DFT results

Crystal  Symmetry  System  Theory  Remark  Calculated band gap [eV]  measured
MoAlO2  R-3m  -  PBEsol  -  0.0  -
BaNa2GeSSe3  P1  -  evGW0@r²SCAN  -  3.7  -
BaCa3S4  P4/mmm  using the BaSr3S4 cell parameters  PBEsol  -  2.2  -
MgZnNa4Si2Se8  Amm2  -  PBEsol  -  1.1  -
WRu3CoSi5  P4mm  (001)-plane biaxial strain: +2.4%  HSE06  -  0.0  -
Cd2Zn4S5Te  P3  -  r2SCAN  -  2.1  -
C4H10N2O4  P212121  -  DD-RSH-CAM  -  9.7  optical gap = 5.1 eV (single crystal, UV-vis absorbance and diffuse reflectance edge)
NiPdSn2S6  Cm  using the PdPtSn2S6 cell parameters  BEEF-vdW  -  0.7  -
chalcopyrite CuGaSe2  -  (110)-plane biaxial strain: +1.6%  PBE0  -  1.9  unstrained CuGaSe2 (chalcopyrite, I-42d): band gap = 1.68 eV (300 K)
CaTlO6I  P312  -  HSEsol  -  3.3  -
Cd4Sb2Se  I4/mmm  using the Cd4Sb2S cell parameters  r²SCAN+D3(BJ)-ATM+SOC  -  0.0  -
Ag2SiTe3  Imm2  +1.5% [100] uniaxial strain  HSE06  -  0.0  -
Rb2K2Cd2SnSi  Amm2  -  r2SCAN  -  0.3  -
Ba6Re2N6O  R-3  -0.8% biaxial strain in the (0001) plane  HSE06  -  0.0  -
Au2ZnO4  Fd-3m  -  r2SCAN  doubtful: a missing or small moment may come from starting with too little spin, or none  0.0  -
CrGa12  Im-3  -  PBEsol  -  0.0  -
MoSe2  P-6m2  -  PBEsol+DMFT  -  1.1  MoSe2 (layer-type, P63/mmc): band gap = 1.1 eV
RuGaCl6  R-3  -  WC  -  0.0  -
Pb2GeHgTe4  Cmmm  -  TM  -  0.0  -
SnSb2Te4  R-3m  at a pressure of 6 GPa  LDA  -  0.0  -
LaPt5As  P4/mmm  -  PBEsol  -  0.0  -
Y6NiGe2  P-62m  biaxially strained by +2% in the (10-10) plane, cell otherwise fixed  HISS  -  0.0  -
SrCa2Cr3Ni3P6  F222  at 9 GPa  HSE06  -  0.0  -
Ni2PdCuIn8  P422  -  r2SCAN  -  0.0  -
Ag5FBr4  I4/mmm  -  B3LYP  -  1.7  -
Co2ZrSi2  I4/mmm  -  HSEsol  -  0.0  -
HfZrTi2O8  Cm  -  LDA  -  2.6  -
MnIr2  C2/m  -  LDA  not the ground state; doubtful  0.0  -
BaCaRuBO6  F-43m  -  HSE06  not the ground state  1.5  -
MgHg2Te3  Imm2  -  r2SCAN  -  0.6  -
NiNb2Se6  C2/m  -  HSE06  -  0.0  -
Mo2CrTaN4  P-3m1  using the Mo2CrRuN4 cell parameters  HSE06  -  0.0  -